When InHg7S6Cl5 in P-1 is calculated with PBE0, the computed energy band gap is 3.3 eV. When InHg7S6Cl5 (triclinic) is measured, the band gap is 2.54 eV.
We ran AM05 on olivine-type cadmium orthogermanate and found that its computed energy band gap is 1.2 eV. When it is measured, the optical gap is 3.15 eV (taken as an indirect transition, at an unstated temperature, from photoelectrolysis spectra).
When rock-salt lithium hydride is calculated with SCAN, the computed energy band gap is 3.6 eV.
When rock-salt YN in Fm-3m (on the r2SCAN structure) is calculated with G0W0 from PBE, the computed energy band gap is 1.0 eV. Experiment gives it a band gap of 1.5 eV.
We ran r²SCAN0 on SnGa4Ba4Se12 in P-42_1c (on the r2SCAN+rVV10 structure) and found that its computed energy band gap is 3.4 eV. In experiments on it, the band gap is 2.16 eV (tetragonal).
We ran PBE0 on GaSm4SbS9 in Aea2 (on the r2SCAN structure) (remark: 4f levels left out) and found that its computed energy band gap is 3.8 eV. Experimentally, GaSm4SbS9 (Aea2) has a band gap of 2.23 eV (orthorhombic).
We ran AM05 on neodymium ditelluride in P4/nmm (remark: 4f levels left out) and found that its computed energy band gap is 0.0 eV. In experiments on it, the band gap is 0.48 eV.
We ran PBEsol on chalcopyrite copper thiogallate and found that its computed energy band gap is 0.8 eV. Measurements on it find a band gap of 2.54 eV (chalcopyrite, single crystal, 10 K, A-exciton series limit, E parallel c, exciton reflectivity spectra).
When NaCl-type strontium monoselenide (on the r2SCAN+rVV10 structure) is calculated with TASK, the computed energy band gap is 3.7 eV. As measured, SrSe (Fm-3m) has a band gap of 3.81 eV (NaCl structure, 2 K, indirect, X-Gamma).
We ran G0W0 from r²SCAN on bismuthinite (Bi2S3) in Pnma (on the r2SCAN+rVV10 structure) and found that its computed energy band gap is 2.0 eV. When Bi2S3 (Pnma) is measured, the band gap is 1.3 eV (orthorhombic).
When LuLa3Se6 in Pnnm (on the r2SCAN+rVV10 structure) is calculated with B3LYP, the computed energy band gap is 1.5 eV. Experimentally, it has a band gap of 1.26 eV (powder, diffuse reflectance).
We ran G0W0 from r²SCAN on boron nitride in F-43m (on the r2SCAN structure) and found that its computed energy band gap is 6.6 eV. In experiments on BN (F-43m), the band gap is 6.36 eV (cubic).
When α-manganese(II) molybdate is calculated with MS2, the computed energy band gap is 1.6 eV.
When hexagonal YAlO3 in P63/mmc (on the r2SCAN structure) is calculated with PBEsol-1/2, the computed energy band gap is 6.3 eV.
When defect chalcopyrite zinc indium telluride (on the r2SCAN+rVV10 structure) is calculated with QSGW, the computed energy band gap is 2.2 eV. Experimentally, ZnIn2Te4 (I-4) has a band gap of 1.4 eV (roughly, a direct gap, at an unstated temperature, by optical absorption).
We ran optB88-vdW on lithium nickel phosphate in Pnma and found that its computed energy band gap is 1.5 eV. Experimentally, it has an optical gap of 5.1 eV (powder, main absorption edge in diffuse reflectance).
We ran G0W0 from r²SCAN, plus r²SCAN's shift by spin-orbit coupling on orthorhombic GeS in Pnma (on the r2SCAN+rVV10 structure) and found that its computed energy band gap is 1.8 eV. In experiments on it, the band gap is 1.77 eV (B16).
We ran r²SCAN on Mn7SiO12 in I41/acd and found that its computed energy band gap is 0.4 eV.
When gamma-Ge3N4 in Fd-3m is calculated with RPBE, the computed energy band gap is 1.7 eV.
When rock-salt caesium fluoride in Fm-3m is calculated with r²SCAN+rVV10, the computed energy band gap is 6.1 eV. In experiments on it, the band gap is 9.9 eV (rocksalt).
When zinc-blende GaP in F-43m (on the r2SCAN structure) is calculated with QSGW, the computed energy band gap is 2.7 eV. Experiment gives it a band gap of 2.24 eV (p-type).
When lanthanum oxide bromide in P4/nmm (on the r2SCAN structure) is calculated with r²SCANh, the computed energy band gap is 5.2 eV. In the lab, LaOBr (P4/nmm) shows a band gap of 5.35 eV (powder, diffuse reflectance).
We ran B3LYP on Ca5B3O9F in Cm and found that its computed energy band gap is 6.2 eV.
We ran BLYP on dipotassium dimolybdate in P-1 and found that its computed energy band gap is 3.3 eV.
We ran AM05 on copper iron disulfide in I-42d and found that its computed energy band gap is 0.0 eV. In experiments on CuFeS2 (I-42d), the band gap is 0.53 eV (chalcopyrite).
When In(OH)3 in R-3 (on the r2SCAN structure) is calculated with HSE06 with spin-orbit coupling, the computed energy band gap is 4.6 eV. Experiment gives In(OH)3 (Im-3) a band gap of 5.17 eV.
When CuCdSe2O6 in P2_1/c (on the r2SCAN structure) is calculated with HSE06, the computed energy band gap is 4.0 eV.
We ran HSE06 on sanmartinite (zinc tungsten oxide) (on the r2SCAN structure) and found that its computed energy band gap is 4.4 eV.
When barium titanium germanate in Cmm2 is calculated with r²SCANh, the computed energy band gap is 5.4 eV.
We ran PBE on BaNaP3O9 in P2_12_12_1 and found that its computed energy band gap is 5.3 eV.
When trinickel tellurate in R3 (on the r2SCAN+U structure) is calculated with GLLB-SC, the computed energy band gap is 2.5 eV. In experiments on it, the band gap is 2.6 eV (single crystal, optical transmittance).
We ran B3LYP on SnGeS3 in P2_1/c (remark: it relaxed far from the starting structure) and found that its computed energy band gap is 3.3 eV. Experiment gives it a band gap of 2.23 eV.